First-principles data

GLLB-SC run on Ga2AlAs3 (P3m1), +2.4% biaxial strain in the (0001) plane finished: calculated min. direct gap = 0.847 eV
HSE06@PBE run on Mg2ZnO3 (Pmmm), at 4.5 GPa finished: calculated min. direct gap = 4.722 eV
HSE06@PBE run on SnSSe, freestanding sheet, +2.4% uniaxial strain along a shortest lattice vector finished: calculated min. direct gap = 2.149 eV
HSE06@PBE run on Y2Hf2O7 (C2/m) finished: calculated min. direct gap = 6.109 eV
PBEsol0 run on CaSc2Si2O8 (P-3c1), on the lattice of CaGa2Si2O8 finished: calculated min. direct gap = 7.215 eV
DFT-PBEsol run on GaAl2AsSb2 (P3m1), -1% biaxial strain in the (11-20) plane (remark: doubtful: the gap is so narrow that the bands may be crossed or inverted) finished: calculated min. direct gap = 0.088 eV
HSE06@PBE run on ZnSnO2 (P4mm) finished: calculated min. direct gap = 2.429 eV
HSEsol run on cubic BaZrO3, +1.6% uniaxial strain along [111], other dimensions held finished: calculated min. direct gap = 4.839 eV [observed: unstrained BaZrO3 (cubic perovskite, Pm-3m): smallest direct gap = 5.3 eV (Gamma-Gamma)]
PW91 run on SiO2 (P3121) finished: calculated min. direct gap = 5.948 eV [observed: SiO2 (P42/mnm): optical gap = 8.75 eV (single crystal, 290 K, optical absorption threshold)]
PBE+D3(BJ) run on TiCl4 (P2/c) finished: calculated min. direct gap = 2.419 eV
GW (G₀W₀@PBEsol) run on InGa3Se3S (P3m1), at 1.5 GPa finished: calculated min. direct gap = 1.436 eV
DFT (LDA) run on Pb2ZnI6 (P3m1) finished: calculated min. direct gap = 1.620 eV
DFT-PBE run on Al2BN3 (P3m1) finished: calculated min. direct gap = 4.552 eV
DFT-PBEsol run on LaCuOTe (P4/nmm) finished: calculated min. direct gap = 1.166 eV [observed: band gap = 2.31 eV (293 K, optical absorption edge)]
HSE06@PBE run on InPS4 (I-4), at 4 GPa finished: calculated min. direct gap = 3.472 eV [observed: InPS4 (I-4) at ambient pressure: band gap = 3.44 eV]
PW91 run on β-Si3N4 (P63/m) finished: calculated min. direct gap = 4.429 eV [observed: Si3N4 (cubic spinel, Fd-3m): band gap = 4.8 eV (powder, soft X-ray absorption and emission spectroscopy)]
GW (G₀W₀@PBE) run on LaScO3 (P3m1), at 12 GPa (remark: doubtful: the step to a band edge, which was taken from another method's bands, may not hold here) finished: calculated min. direct gap = 5.767 eV [observed: LaScO3 (Pnma) at ambient pressure: band gap = 6.0 eV (onset of optical conductivity)]
rev-vdW-DF2 run on WMoSe3Te, sheet, -0.75% uniaxial strain along a shortest lattice vector finished: calculated min. direct gap = 1.366 eV
GFN1-xTB (tight binding) run on Zr4SSe7, freestanding sheet, -1.5% biaxial strain in its plane finished: calculated min. direct gap = 0.647 eV
DFT-PBEsol run on CdZnSe2 (P3m1) finished: calculated min. direct gap = 0.643 eV [observed: CdZnSe2 (alloy, F-43m): band gap = 2.1 eV (experimental value quoted from Adachi's 2009 compilation)]
vdW-DF-cx run on HfTiCl8 (P2), +3% uniaxial strain along [001] finished: calculated min. direct gap = 2.377 eV
GFN1-xTB (tight binding) run on ZrSSe, freestanding sheet finished: calculated min. direct gap = 0.774 eV
HSE06@PBE run on In2AlGaN4 (Cm), -0.5% biaxial strain in the (100) plane finished: calculated min. direct gap = 1.935 eV
DFT (LDA) run on K2TeOF4 (Cmcm) finished: calculated min. direct gap = 4.758 eV
HSE06@PBE run on 3R-WS2 (R3m), +0.8% uniaxial strain along [11-20] finished: calculated min. direct gap = 2.396 eV [observed: unstrained WS2 (3R, R3m): smallest direct gap = 2.06 eV (77 K, A exciton transition energy, exciton binding not added)]
DFT (LDA) run on TiGeC2 (P63mc), +1.6% biaxial strain in the (0001) plane, other dimensions held finished: calculated min. direct gap = 1.209 eV
DFT-PBE run on 15R-ZnS (R3m), +3.38% shear strain between [1-100] and [0001] finished: calculated min. direct gap = 2.179 eV [observed: unstrained ZnS (zincblende, F-43m): band gap = 3.8 eV (direct)]
DFT-PBE run on wolframite-type ScTaO4 finished: calculated min. direct gap = 4.022 eV
DFT-HSE06 run on ScGaTe3 (P3m1), on the lattice of ScInTe3 finished: calculated min. direct gap = 0.773 eV
HSEsol run on ScPO4 (I-4), +2.4% biaxial strain in the (001) plane, other dimensions held finished: calculated min. direct gap = 6.664 eV
PBEsol0 run on MgHgO2 (P3m1) finished: calculated min. direct gap = 1.493 eV
DFT-r2SCAN run on KCaI3 (P4/mbm), on the lattice of KSrI3 finished: calculated min. direct gap = 4.193 eV